First-principles data

PbMg5SeTe5 (space group P3m1, #156) by MACE-MPA-0 (machine-learned potential) (remark: without LO-TO splitting) => top optical phonon 271 cm-1
MoSTe (space group R3m, #160), +3.6% biaxial (0001) strain at constant perpendicular cell length by rev-vdW-DF2 (remark: without LO-TO splitting) => top optical phonon 377 cm-1
KLiBr3 (space group R-3c, #167) by PET-OMat-S (machine-learned potential) (remark: without LO-TO splitting) => top optical phonon 213 cm-1
wurtzite silicon carbide, P = 15 GPa by GGA-PBEsol (remark: without LO-TO splitting) => top optical phonon 888 cm-1; vs expt.: SiC (3-layer polytype, F-43m) at ambient pressure: highest zone-centre phonon 795 cm⁻¹ (Raman)
RuAl (space group P-6m2), on the lattice of RuIr by SevenNet-l3i5 (machine-learned potential) (remark: without LO-TO splitting) => top optical phonon 383 cm-1
Hf3TiS8 (space group P2/m) by SevenNet-l3i5+D3(BJ) (machine-learned potential) (remark: without LO-TO splitting) => top optical phonon 352 cm-1
MgLi2 (space group Fd-3m, #227) by r²SCAN (remark: without LO-TO splitting) => top optical phonon 502 cm-1
Li2PbNSb (space group P4/mmm, #123) by PET-OMAD-S (machine-learned potential) (remark: without LO-TO splitting) => top optical phonon 354 cm-1
ordered Cs0.5Li0.5TaO3 (space group Pmm2, #25) by MACE-MPA-0 (machine-learned potential) (remark: doubtful: it relaxed to a cell whose proportions differ from the given one's by over 8%; without LO-TO splitting) => top optical phonon 874 cm-1
ordered Ga0.5Al0.5As0.5Sb0.5 (space group R3m, #160) by MACE-MPA-0 (machine-learned potential) (remark: without LO-TO splitting) => top optical phonon 305 cm-1
CaMg2Bi2 (space group P-3m1, #164), +3% uniaxial deformation along [0001] by PET-MAD-S 1.6 (machine-learned potential) (remark: without LO-TO splitting) => top optical phonon 223 cm-1
LiAgGa2 (space group Fm-3m), on the lattice of LiPdGa2 by vdW-DF2 (remark: without LO-TO splitting) => top optical phonon 257 cm-1